Simulation summary

[rev-vdW-DF2] WSiO4 (I-4m2, No. 119): calculated band gap = 0.00 eV
[HSE12s] ordered AlP0.8Sb0.2(010) surface (Cm, No. 8), 4.0 Å film: calculated band gap = 2.68 eV
[rVV10] BiSBr (P2_1/m, No. 11), freestanding sheet, 2 layers: calculated band gap = 1.40 eV; vs experiment: bulk BiSBr (Pnma): optical gap 1.96 eV (optical absorption)
[HSEsol] CaNi4Sn2(101) surface (I4/mcm, No. 140), 8.1 Å film: calculated band gap = 0.00 eV
[r²SCAN] In2Ga3P4As(010) surface (Cm, No. 8), 8.0 Å film: calculated band gap = 1.49 eV
[HSE12s+SOC] Nb(001) surface (Cccm, No. 66), 21.6 Å film: calculated band gap = 0.00 eV; vs experiment: bulk Nb (Im-3m): band gap 0 eV (a metal, no gap)
[HSE06] HfPd2Cu(100) surface (I4/mmm, No. 139), 9.8 Å film: calculated band gap = 0.00 eV
[PBEsol] Sr3Si2As4(001) surface (C2/c, No. 15), 9.3 Å film: calculated band gap = 0.88 eV
[HSE06] Ta2NbAsP2, (010) film, about 15 Å thick ({10-10} on the underlying hexagonal axes), with W for the outermost Ta: calculated band gap = 0.00 eV
[HSE06] HfTiBi(010) surface (Pnma, No. 62), 7.6 Å film: calculated band gap = 0.00 eV
[HSE12] Ga4NP2As(010) surface (Cm, No. 8), 5.6 Å film: calculated band gap = 1.59 eV
[r2SCAN+SOC] Hf3Rh2CuGaAl2(010) surface (Amm2, No. 38), 12.4 Å film: calculated band gap = 0.00 eV
[HSEsol] RbMgSbBr6 (P312): calculated band gap = 3.75 eV
[r2SCAN+D3(BJ)] Sr3Al2Ge4(110) surface (C2/m, No. 12), 15.8 Å film: calculated band gap = 0.00 eV
[HISS] Y3Se2(10-11) surface (R-3c, No. 167), 8.5 Å film: calculated band gap = 0.00 eV
[HSE06] Ni4Au2Si7, thin (001)-oriented layer, about 8 Å thick, with Co for the outermost Ni: calculated band gap = 0.00 eV
[MS-B86bl] Y2ZrRh3 (P-3m1, No. 164): calculated band gap = 0.00 eV
[HSE06] Pb4CdTe5, thin (100)-oriented layer, about 8 Å thick ({322} on the underlying cubic axes), with Se for the outermost Te: calculated band gap = 0.89 eV
[SCAN0] Li2TlAsSeS3 (Cm, No. 8): calculated band gap = 3.08 eV
[HSE06] La2TaNbO8 (C2, No. 5): calculated band gap = 5.41 eV
[HSE06] Zn3Se2Te(010) surface (Cc, No. 9), 6.1 Å film: calculated band gap = 2.89 eV
[HSE06] TiTaNb2N4(110) surface (P4mm, No. 99), 8.6 Å film: calculated band gap = 0.00 eV
[HSE06] TiVC2 (P6_3/mmc, No. 194): calculated band gap = 0.00 eV
[PBEsol+D3(BJ)] Ge6As4SbP (Cm, No. 8): calculated band gap = 0.35 eV
[HSE06] BaAuIn2Si(100) surface (I4mm, No. 107), 9.2 Å film: calculated band gap = 0.00 eV
[LDA] LuB12(001) surface (Fm-3m, No. 225), 11.1 Å film: calculated band gap = 0.00 eV; vs experiment: bulk LuB12 (Fm-3m): band gap 0 eV (a metal, no gap)
[r2SCANh] SbIn3S6 (P2_1/m, No. 11): calculated band gap = 2.41 eV
[PBEsol] BaFeRhAs2 (I-4m2), (100) surface, 6.0 Å film: calculated band gap = 0.00 eV
[HSE06] Sr2Ca2SO3 (Imm2): calculated band gap = 4.14 eV
[HSE12] V2Ni10AsP (I4/mmm): calculated band gap = 0.00 eV
[HSE12s] Zr3W3N4 (C2, No. 5): calculated band gap = 0.00 eV
[PBEsol] TiW (Cmme), (110) surface, 6.4 Å film: calculated band gap = 0.00 eV